Computed values

We ran B1WC on CdZnMg₂Te₄ in Pm, #6 (+2.4% biaxial strain in the (001) plane) and found that its calculated band gap is 2.11 eV.
When ZnErAsO in R3̄m, #166 (on the lattice of LaZnAsO) is calculated with PBEsol, the calculated band gap is 0.00 eV.
We ran DSH on TaAsO₅ in P4/nmm, #129 (-3.6% uniaxial strain along [110]) and found that its calculated band gap is 7.03 eV.
We ran HSE06 on CrB2 in R-3m and found that its calculated band gap is 0.00 eV. When CrB2 (P6/mmm) is measured, the band gap is 0 eV (a metal, no gap).
When CoBaAsO₆ in P312, #149 is calculated with HISS, the calculated band gap is 2.99 eV.
When PbSr₄O₅ in I4, #79 is calculated with HSE06, the calculated band gap is 3.75 eV.
We ran HISS+SOC on Ag₂BaGeS₂Te₂ in C2, #5 and found that its calculated band gap is 1.57 eV.
When ordered In₀.₂₅Al₀.₇₅N in Amm2, #38 (+3% biaxial strain in the (001) plane, other dimensions held) is calculated with HSE12, the calculated band gap is 3.28 eV.
When Ba₂CN₂O in R3̄m, #166 (on the lattice of Sr2CN2O) is calculated with r²SCAN50, the calculated band gap is 6.58 eV.
We ran vdW-DF2 on ZnLaSi in I4̄m2, #119 and found that its calculated band gap is 0.00 eV.
When Ca2LaP2 in R-3m is calculated with HSE06+D3(BJ), the calculated band gap is 0.00 eV.
When BaSrMg4In2Ga2 in Amm2 is calculated with HISS, the calculated band gap is 0.00 eV.
We ran r2SCAN on Mo₂InCsO₈ in P3̄m1, #164 (on the lattice of RbInMo2O8) and found that its calculated band gap is 4.73 eV.
When Li2MgHgSb2 in P-4m2 is calculated with LC-ωPBE, the calculated band gap is 4.72 eV.
We ran HSE06 on ZrGd₃O in P4̄m2, #115 (-4.5% uniaxial strain along [001]) and found that its calculated band gap is 0.00 eV.
We ran AM05 on AlB2-type yttrium disilicide (+3.6% uniaxial strain along [1-100], other dimensions held) and found that its calculated band gap is 0.00 eV. Experiment gives unstrained YSi2 (phase not stated) a band gap of 0 eV (metallic, no gap).
When magnesium telluride (MgTe) in Fm3̄m, #225 (+1.5% biaxial strain in the (001) plane) is calculated with LDA, the calculated band gap is 0.25 eV. When unstrained MgTe (phase not stated) is measured, the band gap is 3.49 eV.
When GaZn₃Sc₄ in R3̄m, #166 is calculated with optPBE-vdW, the calculated band gap is 0.00 eV.
When Tl₃Ca₃SeS₂Cl₃ in Cm, #8 is calculated with HSE06, the calculated band gap is 3.24 eV.
We ran MN12-SX on GaNaSeTe in I2₁2₁2₁, #24 and found that its calculated band gap is 2.56 eV.
We ran r²SCAN+D3(BJ) on TiHf₂Se₆ in R3̄, #148 and found that its calculated band gap is 0.31 eV.
We ran r2SCAN on Pt₂Co₃Gd in P6/mmm, #191 and found that its calculated band gap is 0.00 eV.
When Sr2NCl in P63/mmc (on the lattice of Ca2NCl) is calculated with DD-RSH-CAM, the calculated band gap is 3.24 eV.
When SnAgMg₆ in P4/mmm, #123 (on the lattice of Mg6InSn) is calculated with HSE06, the calculated band gap is 0.00 eV.